crystal; symmetry; case; functional; remark; result; experiment
tetragonal Ti5S4; I4/m; -; LDA; -; density of states N(E) averaged over approximately EF ± 0.4 eV 0.769 states/eV per atom; -
rhombohedral MgScCo3Ni; R3m; -; vdW-DF2; -; "density of states N(E) averaged over approximately EF ± 0.4 eV 0.970 states/eV per atom; degree of spin polarisation around EF -44.85 %; maximum local spin moment 1.222 μB"; -
monoclinic Ge4S7Te; Pm; lattice fixed to that of Hf4S7Te; LDA; -; density of states N(E) averaged over approximately EF ± 0.4 eV 0.245 states/eV per atom; -
orthorhombic Pd6In3HfGa2; Cmmm; -; r2SCAN+SOC; -; "density of states N(E) averaged over approximately EF ± 0.4 eV 0.316 states/eV per atom; mixing energy relative to Pd2InHf and Pd2InGa in the P4/mmm structure -21.43 meV/atom"; -
orthorhombic TaNb2Au6Pb3; Cmmm; lattice fixed to that of TaNb2Au6Ga3; PBEsol; -; density of states N(E) averaged over approximately EF ± 0.4 eV 0.470 states/eV per atom; -
tetragonal Ir2Co4AlGa5; I4/mmm; -; HSE06; -; "density of states N(E) averaged over approximately EF ± 0.4 eV 0.290 states/eV per atom; degree of spin polarisation around EF -29.79 %; maximum local spin moment 1.312 μB"; -
hexagonal LaPd3Au2; P6/mmm; -; PBEsol; -; "density of states N(E) averaged over approximately EF ± 0.4 eV 0.462 states/eV per atom; highest Gamma-point phonon wavenumber of the calculated cell 246.3 cm⁻¹"; -
tetragonal Mg4Hg3O7; I4/mmm; -; OFR2; -; density of states N(E) averaged over approximately EF ± 0.4 eV 0.083 states/eV per atom; -
hexagonal Hf2Ti2Al3; P6/mmm; -; HSE06; -; "density of states N(E) averaged over approximately EF ± 0.4 eV 0.403 states/eV per atom; Voigt–Reuss–Hill shear modulus 98.04 GPa; E_VRH 232.4 GPa; C11 255.3 GPa; C12 52.20 GPa; C13 66.44 GPa"; -
orthorhombic CaMn2Ge2; Fmmm; -; r²SCAN; -; "density of states N(E) averaged over approximately EF ± 0.4 eV 0.442 states/eV per atom; degree of spin polarisation around EF -6.85 %; maximum local spin moment 3.912 μB"; CaMn2Ge2 (I4/mmm): ordered moment 2.67 μB (for Mn, 2 K, neutron powder diffraction)
MgMnPt2; Pmmm; at 3 GPa; PBEsol; -; "density of states N(E) averaged over approximately EF ± 0.4 eV 0.398 states/eV per atom; highest Gamma-point phonon wavenumber of the calculated cell 320.1 cm⁻¹; maximum local spin moment 3.821 μB"; -
orthorhombic CaMgSn; Pnma; -; PBEsol; -; "density of states N(E) averaged over approximately EF ± 0.4 eV 0.198 states/eV per atom; Voigt–Reuss–Hill shear modulus 30.61 GPa; E_VRH 74.49 GPa; VRH Poisson's ratio 0.217; polycrystalline P-wave velocity 4.685 km s⁻¹; S-wave velocity of the polycrystalline material 2.817 km s⁻¹"; -
orthorhombic ScPdAg; Fmm2; -; r2SCAN+SOC; -; density of states N(E) averaged over approximately EF ± 0.4 eV 0.516 states/eV per atom; -
tetragonal TaNbSe; P4/nmm; -; optB88-vdW; -; density of states N(E) averaged over approximately EF ± 0.4 eV 0.573 states/eV per atom; -
rhombohedral Sn7Si9; R3m; -; HSE06; -; density of states N(E) averaged over approximately EF ± 0.4 eV 0.113 states/eV per atom; -
orthorhombic RuIr2Zn6Pd3; Cmmm; -; PBEsol; -; "density of states N(E) averaged over approximately EF ± 0.4 eV 0.561 states/eV per atom; Voigt–Reuss–Hill shear modulus 71.99 GPa; E_VRH 192.3 GPa; highest Gamma-point phonon wavenumber of the calculated cell 241.0 cm⁻¹; VRH Poisson's ratio 0.336; polycrystalline P-wave velocity 4.864 km s⁻¹"; -
Ru2Ni4AlGe5; I4/mmm; -; r2SCAN+rVV10; -; density of states N(E) averaged over approximately EF ± 0.4 eV 0.359 states/eV per atom; -
Ru2CuAl9; P-3m1; -; WC; -; density of states N(E) averaged over approximately EF ± 0.4 eV 0.355 states/eV per atom; -
tetragonal YScTe; P4/nmm; -; r²SCAN; -; density of states N(E) averaged over approximately EF ± 0.4 eV 0.797 states/eV per atom; -
GaAl6N3As4; R3m; -; r²SCAN; -; density of states N(E) averaged over approximately EF ± 0.4 eV 0.066 states/eV per atom; -
monoclinic Nb5W; C2/m; -; PBEsol; -; "density of states N(E) averaged over approximately EF ± 0.4 eV 1.185 states/eV per atom; Voigt–Reuss–Hill shear modulus 34.26 GPa; E_VRH 97.23 GPa; highest Gamma-point phonon wavenumber of the calculated cell 222.1 cm⁻¹; VRH Poisson's ratio 0.419; polycrystalline P-wave velocity 4.840 km s⁻¹"; -
orthorhombic Fe3Zn; Cmmm; -; HSE06; -; "density of states N(E) averaged over approximately EF ± 0.4 eV 0.429 states/eV per atom; degree of spin polarisation around EF -51.53 %; maximum local spin moment 3.024 μB"; -
InGa5P3Bi3; P3m1; -; r²SCAN; -; density of states N(E) averaged over approximately EF ± 0.4 eV 0.188 states/eV per atom; -
cubic AuSnSb; P213; -; sX-LDA; doubtful; density of states N(E) averaged over approximately EF ± 0.4 eV 0.383 states/eV per atom; -
trigonal V3MoS5Se3; P3m1; lattice fixed to that of W3MoS5Se3; MS-PBEl; -; "density of states N(E) averaged over approximately EF ± 0.4 eV 0.179 states/eV per atom; degree of spin polarisation around EF -48.59 %; maximum local spin moment 1.016 μB"; -
cubic AgS2; Pa-3; -; r²SCAN; -; "density of states N(E) averaged over approximately EF ± 0.4 eV 0.457 states/eV per atom; Voigt–Reuss–Hill shear modulus 19.07 GPa; E_VRH 52.15 GPa; C11 86.37 GPa; C12 55.26 GPa; C44 21.85 GPa"; -
Zr6Zn2AlIn3; I4mm; on the lattice of Ti6Zn2AlIn3; r²SCAN; -; density of states N(E) averaged over approximately EF ± 0.4 eV 0.563 states/eV per atom; -
monoclinic In2AlGaN3As; Pm; -; HSE12s; -; "density of states N(E) averaged over approximately EF ± 0.4 eV 0.074 states/eV per atom; mixing energy relative to In2Al2N3As and In2Ga2N3As in the Pm structure -4.545 meV/atom"; -
tetragonal Ta3NbW2Mo2; I4mm; -; HSE06; -; "density of states N(E) averaged over approximately EF ± 0.4 eV 0.646 states/eV per atom; highest Gamma-point phonon wavenumber of the calculated cell 251.2 cm⁻¹; mixing energy relative to Ta2WMo and Nb2WMo in the P4/mmm structure -0.526 meV/atom"; -
orthorhombic YNi2GeAs; Fmm2; -; HSE06; -; density of states N(E) averaged over approximately EF ± 0.4 eV 0.327 states/eV per atom; -
cubic Cd3PbS4; Pm-3m; -; HSE06; -; "density of states N(E) averaged over approximately EF ± 0.4 eV 0.081 states/eV per atom; Voigt–Reuss–Hill shear modulus 33.91 GPa; E_VRH 87.64 GPa; highest Gamma-point phonon wavenumber of the calculated cell 214.9 cm⁻¹; VRH Poisson's ratio 0.292; polycrystalline P-wave velocity 4.253 km s⁻¹"; -
trigonal Ge11C; P3m1; -; r²SCAN; -; density of states N(E) averaged over approximately EF ± 0.4 eV 0.085 states/eV per atom; -